How well do first-principles methods describe IrIn3 (P42/mnm)?

Band gap. In the lab it is 0 eV (metallic, no gap). Calculations give 0.00 eV with DFT (PBE), 0.00 eV with DFT (PBEsol), 0.00 eV with r2SCAN meta-GGA, 0.00 eV with r2SCAN+rVV10 and 0.00 eV with DFT-LDA.

Lattice constant a. Measurements give 6.993 Å (single crystal, single-crystal XRD). Calculations give 6.951 Å with DFT-LDA and 7.039 Å with r2SCAN meta-GGA.

Lattice constant c. Measurements give 7.191 Å (single crystal, single-crystal XRD). Calculations give 7.145 Å with DFT-LDA and 7.255 Å with r2SCAN meta-GGA.